Simulation summary

Within DD-r2SCANH, tetragonal CuAlTe2 (I-42d, tetragonal) (1.5 GPa) is found to have a theoretical band gap of 2.20 eV. As measured, CuAlTe2 (I-42d) at ambient pressure has a band gap of 2.06 eV.